DFT results

We ran BLYP on BaSrF2 (C2/m) and found that its volume is 28.7 Å3/atom. We ran TM on tetragonal intermetallic WRu2Co (P4/mmm) and found that its ΔEf is 0.00 eV atom⁻¹. We ran SOGGA on BeAg2SnTe2Se2 (C2) and found that its volume is 26.1 Å3/atom. When monoclinic magnesium cadmium mercury telluride MgCd2HgTe4 (Pm) (pressure: 6 GPa) is calculated with PBE0, the volume is 30.8 Å3/atom. When monoclinic intermetallic Zr2Co2FeNi (C2/m) is calculated with SevenNet-0 (machine-learned potential) (remark: without LO-TO splitting), the maximum zone-center phonon frequency (no LO-TO splitting) is 252 cm⁻¹. When rock salt manganese selenide is calculated with hybrid DFT (HSE06) (remark: not the ground state), the volume is 20.7 Å3/atom. Experimentally, it has a volume of 20.66 Å³/atom (diffraction). We ran PET-OMAD-S (machine-learned potential) on W4MoC5 (Amm2) and found that its Hill shear modulus is 246.0 GPa, its Hill Young's modulus EH is 600.8 GPa, its νH is 0.221, its longitudinal wave speed cL in a polycrystal is 6.910 km/s, its S-wave velocity of the polycrystalline material is 4.135 km/s and its Debye temperature from elastic constants is 626.4 K. When hexagonal Hf2SiC (P63/mmc) is calculated with hybrid DFT (HSE06), the wavenumber of the lowest-lying optical phonon at the Brillouin zone centre (negative if imaginary) is 64.79 cm⁻¹.